{"compound": "Zr₂Se", "space_group": "P6₃/mmc", "method": "r2SCAN", "remark": "without LO-TO splitting", "highest zone-center phonon [cm-1]": 243}
{"compound": "Cu2FeI4", "space_group": "I-42m", "method": "HISS", "remark": "doubtful", "theoretical band gap [eV]": 3.35}
{"compound": "W₂Nb", "space_group": "Cmmm", "method": "LDA", "density of states within about 0.2 eV of the Fermi level [states/eV per atom]": 0.446}
{"compound": "Sc₄RuIr₃", "space_group": "I4/mmm", "method": "PBEsol", "bulk modulus [GPa]": 178}
{"compound": "Sr₂Au₃Ge", "space_group": "R3̄m", "system": "-1.5% (0001) biaxial strain", "method": "MACE-MPA-0 (machine-learned potential)", "remark": "without LO-TO splitting", "highest zone-center phonon [cm-1]": 130}
{"compound": "Ga₃SbNAs₃", "space_group": "Amm2", "system": "same cell size and shape as Ga₃AlNAs₃", "method": "BEEF-vdW", "density of states within about 0.2 eV of the Fermi level [states/eV per atom]": 0.313}
{"compound": "SrZn₂Bi₂", "space_group": "P3̄m1", "method": "HSE06", "density of states within about 0.2 eV of the Fermi level [states/eV per atom]": 0.039, "shear modulus (Hill average) [GPa]": 12.77, "Young's modulus (Hill average) [GPa]": 34.58, "Poisson's ratio (Hill average)": 0.354, "longitudinal speed of sound in a polycrystal [km/s]": 2.807, "transverse speed of sound in a polycrystal [km/s]": 1.335}
{"compound": "SiCl₄", "space_group": "I4̄2m", "method": "r2SCAN", "theoretical smallest direct gap [eV]": 6.661}
{"compound": "YRhC₂", "space_group": "Amm2", "method": "r2SCAN", "volume [Å³/atom]": 13.3}
{"compound": "TaCu3", "space_group": "Pm-3m", "system": "on the lattice of TaCo3", "method": "rev-vdW-DF2", "lowest optical phonon at the zone centre (negative if imaginary) [cm⁻¹]": 137.7}
{"compound": "Zr₃Bi", "space_group": "P6₃/mmc", "method": "HSE06", "density of states within about 0.2 eV of the Fermi level [states/eV per atom]": 0.938}
{"compound": "Cu₅InTe", "space_group": "P4/mmm", "method": "MACE-MPA-0 (machine-learned potential)", "bulk modulus [GPa]": 87}
{"compound": "TlCdFBr₂", "space_group": "P2₁/m", "system": "+1% biaxial strain parallel to (001), zero out-of-plane strain", "method": "r2SCAN+rVV10", "energy relative to the unstrained cell [meV/atom]": 0.833, "mean in-plane stress, positive in tension [GPa]": 0.490}
{"compound": "rhombohedral Bi", "space_group": "R-3m", "system": "-0.8% biaxial strain in the (11-20) plane", "method": "r2SCAN", "volume [Å³/atom]": 36.3, "measured": "unstrained Bi (R-3m): volume = 35.07 Å³/atom (78 K, diffraction)"}
{"compound": "LaB₂C₂", "space_group": "I4/mcm", "method": "PBEsol", "formation energy [eV/atom]": -0.47}
{"compound": "ordered Ge₀.₅Si₀.₅O₂", "space_group": "Cmmm", "method": "HSE06", "theoretical band gap [eV]": 5.26}